First-principles data

rVV10 gives CHN$_{5}$O$_{3}$ (Cc, No. 9) (-2.4% [001] uniaxial strain) (remark: doubtful: two programs disagree under rVV10) a V/N of 10.9 Å^3/atom. When unstrained CHN5O3 (Cc) is measured, the volume is 11.22 Å³/atom (173 K, diffraction).
DFT (LDA) gives C2H6Zn (P21/c) a conduction-band effective mass of 0.62 m0.